According to r²SCAN, tetragonal GaAl2N3 [I4/mmm] (under 20 GPa) has a calculated bandgap of 3.8 eV. Measurements on GaAl2N3 (alloy, P63mc) find a band gap of 4.87 eV (film, optical transmittance and reflectance).
According to HSE06, triclinic ordered Al0.5Ga1.5STe2 [P1] has a calculated bandgap of 2.5 eV.
At the HISS level, tetragonal MoSbBi [I4/mmm] ((001) biaxial strain, ε = +0.5%) shows a calculated bandgap of 0.0 eV.
According to PBEsol+D3(BJ), monoclinic K2Ga2GeO6 [C2/m] (under 9 GPa) has a calculated bandgap of 3.9 eV.
At the r²SCAN level, monoclinic ordered AuAlSe0.5S1.5 [Cm] shows a calculated bandgap of 2.4 eV.
At the HSE06 level, cubic Cs2KYCl6 [Fm-3m] shows a calculated bandgap of 6.5 eV.
At the SCAN+rVV10 level, Rb4RhO4 [C2/m] shows a calculated bandgap of 1.1 eV.
At the PBEsol level, Sr2Ag2Se3 [C2/m] shows a calculated bandgap of 0.8 eV.
According to GW (G₀W₀@HSE06), Zr2SSe3 [P1] has a calculated bandgap of 1.3 eV.
According to LDA, tetragonal In2Te3 [I41md] has a calculated bandgap of 1.1 eV. In experiments on In2Te3 (sphalerite, F-43m), the band gap is 1.04 eV.
According to r²SCAN, LaYCo [Immm] (+0.8% uniaxial strain along [100]) has a calculated bandgap of 0.0 eV.
According to HSE06, orthorhombic HfTaV [Imma] has a calculated bandgap of 0.0 eV.
According to HSE06, orthorhombic CaCrOS [Cmc21] (remark: doubtful) has a calculated bandgap of 1.5 eV.
At the HSE06 level, trigonal VMo2SiC4 [P3m1] shows a calculated bandgap of 0.0 eV.
According to GAM, orthorhombic ordered Hf0.5Ti0.5Se2 [Pmn21] (lattice fixed to that of HfTiS4) has a calculated bandgap of 0.0 eV.
According to DD-RSH-CAM, TlInSeCl6 [I-4] (-2.4% uniaxial strain along [001]) has a calculated bandgap of 3.4 eV.